Simulation summary

At the DFT-PBE level, copper tin sulfide (Cu<sub>2</sub>SnS<sub>3</sub>) (Cc) (-1.2% biaxial strain parallel to (001)) shows an elastic strain energy of 2.571 meV per atom and a mean biaxial stress (tension positive) of -1.566 GPa.
According to mBJ, Zn2SSe (P3m1) has a calculated E<sub>g</sub> of 3.08 eV.
At the r²SCAN+rVV10 level, strontium tantalum tin oxide (Sr<sub>2</sub>TaSnO<sub>6</sub>) (P4/mmm) (remark: doubtful) shows a near-Fermi-level density of states (DOS, window half-width ≈ 0.2 eV) of 0.233 states/eV per atom.
At the PBE+U level, EuPdIn intermetallic (Pnma) shows a largest local spin magnetic moment μ<sub>spin</sub> of 6.740 μB.
At the PET-OMat-S (machine-learned potential) level, strontium hafnium tin oxide (Sr<sub>2</sub>HfSnO<sub>6</sub>) (I4/m) (-3% biaxial strain parallel to (001)) shows an elastic strain energy of 22.38 meV per atom and a mean biaxial stress (tension positive) of -9.012 GPa.
According to DFT-PBE, manganese iridium mercury germanide (Mn<sub>2</sub>Ir<sub>4</sub>HgGe) (R-3m) has a ΔH<sub>f</sub> of 0.01 eV per atom.
At the HSE06@PBE level, defect chalcopyrite Ga<sub>2</sub>CdS<sub>4</sub> (I-4) (+1.5% uniaxial deformation along [100]) shows a calculated direct band gap of 3.134 eV. Measurements on unstrained Ga2CdS4 (thiogallate, I-4) find a smallest direct gap of 3.25 eV (300 K, forbidden transition, optical).
At the DFT-PBE level, ordered K<sub>0.5</sub>Li<sub>0.5</sub>Ta<sub>0.5</sub>Nb<sub>0.5</sub>O<sub>3</sub> (R3) (remark: doubtful) shows a m<sub>h</sub>* (harmonic average over directions) of 2.139 mₑ.
According to rVV10, VS2 (P-3m1) has a lowest ω<sub>opt</sub>(Γ) (< 0 if imaginary) of 211.0 1/cm.
At the DFT-PBEsol level, trigonal Te (P3<sub>1</sub>21) shows a bulk modulus of 37 GPa. As measured, Te (P3121) has a bulk modulus of 23 GPa (298 K, isothermal).
According to DFT-PBEsol, FeMo<sub>2</sub> intermetallic (P-3m1) (P-3m1-type order, 42% pairs of dissimilar atoms) has a net magnetization of 0.70 Bohr magnetons per atom.
At the SevenNet-0 (machine-learned potential) level, ordered Ta<sub>0.25</sub>Nb<sub>0.75</sub>O<sub>2</sub> (P2/m) (remark: without LO-TO splitting) shows an ω<sub>max</sub>(Γ) of 600 1/cm.
At the DFT-PBEsol level, ordered Sn<sub>0.75</sub>Si<sub>0.25</sub>O<sub>2</sub> (R-3) (+2.4% biaxial strain parallel to (0001)) (remark: doubtful) shows a mean electronic dielectric constant ε<sub>∞</sub> of 5.751 and a n<sub>avg</sub> (long-wavelength limit, mean over directions) of 2.398.
At the MACE-MPA-0 (machine-learned potential) level, bismuth scandium oxide (BiScO<sub>3</sub>) (P4mm) (P = 12 GPa) shows a V/N of 13.3 Å3/atom. Measurements on BiScO3 (C2) at ambient pressure find a volume of 13.73 Å³/atom (diffraction).
At the EAM (force field) level, Au (Im-3m) shows a V/N of 17.0 Å3/atom. Measurements on Au (Fm-3m) find a volume of 16.96 Å³/atom (diffraction).
At the DFT-HSE06 level, cubic RuTe<sub>2</sub> shows a calculated E<sub>g</sub> of 0.70 eV. When it is measured, the band gap is 0.39 eV (single crystal, optical absorption).
According to PET-OMat-S (machine-learned potential), TiHf<sub>2</sub>N<sub>2</sub>O (I4/mmm) (P = 8 GPa) has a V/N of 10.8 Å3/atom.
According to DFT-r2SCAN, platinum cadmium selenide (Pt<sub>2</sub>CdSe<sub>3</sub>) (P-3m1) has a near-Fermi-level density of states (DOS, window half-width ≈ 0.4 eV) of 0.139 states/eV per atom.
At the DFT-PBEsol level, WPO<sub>5</sub> (Pnma) (-0.5% biaxial strain parallel to (001)) shows a V/N of 14.1 Å3/atom. Experiment gives unstrained WPO5 (Pna21) a volume of 13.67 Å³/atom (diffraction).
At the DFT-r2SCAN level, cubic PbTiO3 (Pm-3m) (at 4 GPa) shows a lattice parameter a of 3.914 angstrom, a crystal density of 8.396 g/cc, a mean distance to the closest neighbouring atom of 2.119 angstrom, a shortest center-to-vertex distance in the O coordination polyhedron of 1.957 angstrom, a longest O bond length in the first coordination shell of 1.957 angstrom and a ΔV/V<sub>0</sub> of -1.973 %. In experiments on PbTiO3 (cubic, Pm-3m) at ambient pressure, a = 3.97 Å. In experiments on PbTiO3 (perovskite, P4mm) at ambient pressure, the density is 8.014 g/cm³ (from unit-cell volume).
At the DFT-r2SCAN level, ordered W<sub>0.5</sub>Mo<sub>0.5</sub>Te<sub>2</sub> (Pm) (remark: doubtful: it includes the strain energy of another functional's geometry) shows a ΔH<sub>f</sub> of -0.17 eV per atom.
At the DFT-PBEsol level, a 2D sheet of hafnium tin sulfide (HfSnS<sub>4</sub>) shows a mean distance to the closest neighbouring atom of 2.537 angstrom, a thickness between the outermost atoms of 2.922 angstrom, a lattice parameter a of 3.609 angstrom, a length of lattice vector b of 6.336 angstrom and an average of the 6 shortest interatomic distances from the Hf site of 2.543 angstrom.
At the DFT-r2SCAN level, copper indium tungsten oxide (CuInW<sub>2</sub>O<sub>8</sub>) (P2) (-1% uniaxial deformation along [001]) (remark: doubtful) shows a m<sub>h</sub>* (harmonic average over directions) of 2.963 mₑ.
According to MACE-MPA-0 (machine-learned potential), AlB<sub>5</sub>N<sub>6</sub> (Cm) (+0.8% biaxial strain parallel to (001)) has a V/N of 6.7 Å3/atom.